monoclinic CuCdAlTe3 [Cm] / r²SCAN / mean atomic volume: 29.8 Å3/atom
4Hc-TaSe2 / vdW-DF-cx / mean atomic volume: 21.3 Å3/atom [experiment: volume = 21.75 Å³/atom (diffraction)]
MgGa2Te4 [I-4] / r²SCAN+rVV10 / mean atomic volume: 31.9 Å3/atom
monoclinic VRuP2 [P2_1/m] / r²SCAN / mean atomic volume: 13.6 Å3/atom
La2Ir5B4 [Fmmm] / r²SCAN / mean atomic volume: 14.5 Å3/atom
triclinic YSc15In16S48 [P1] / HSE06+D3 / mean atomic volume: 22.5 Å3/atom
cubic Tl2SnCl6 [Fm-3m] / HSE06+D3 / mean atomic volume: 28.8 Å3/atom [experiment: volume = 27.53 Å³/atom (diffraction)]
trigonal Pt3SnBi5 [P31m] / r²SCAN / mean atomic volume: 26.1 Å3/atom
tetragonal Lu2PtN2 [I4/mmm] / r²SCAN / mean atomic volume: 14.1 Å3/atom
tetragonal Fe4Co5 [I4/mmm] / PBEsol / mean atomic volume: 10.9 Å3/atom
Ba3Au4Ge4 [Immm] / r²SCAN / mean atomic volume: 25.6 Å3/atom
BiAsSe3 [R3m] / optB86b-vdW / mean atomic volume: 25.9 Å3/atom
triclinic Ag5Se3 [P-1] / r²SCAN+rVV10 / mean atomic volume: 21.0 Å3/atom
orthorhombic KSmF4 [Pnma] / r²SCAN / mean atomic volume: 14.6 Å3/atom [experiment: volume = 15.10 Å³/atom (diffraction)]
rhombohedral MgGa2Te2S2 [R-3m] / HSE06+D3 / mean atomic volume: 24.7 Å3/atom
monoclinic HgCd2S3 [Cc] / r²SCAN+rVV10 / mean atomic volume: 25.2 Å3/atom
monoclinic Cd4GeSe6 [Cc] / r²SCAN+rVV10 / mean atomic volume: 26.4 Å3/atom [experiment: volume = 26.27 Å³/atom (293 K, diffraction)]
InGeS3 [P-31m] / r²SCAN / mean atomic volume: 23.7 Å3/atom
tetragonal CrTaO4 [I4_1md] / r²SCAN+U / mean atomic volume: 10.9 Å3/atom
Er2Hf2O7 pyrochlore / r²SCAN / mean atomic volume: 12.7 Å3/atom
monoclinic Ag7TaS6 [Pc] / r²SCAN / mean atomic volume: 21.4 Å3/atom [experiment: volume = 20.77 Å³/atom (diffraction)]
face-centered cubic Zn / r²SCAN+rVV10 / mean atomic volume: 14.1 Å3/atom [experiment: Zn (P63/mmc): volume = 15.21 Å³/atom (diffraction)]
monoclinic Ba16Cu15AuO24 [Cm] / r²SCANh / mean atomic volume: 21.2 Å3/atom
rhombohedral Bi7Cd16ScSb8O48 [R3] / r²SCANh / mean atomic volume: 13.5 Å3/atom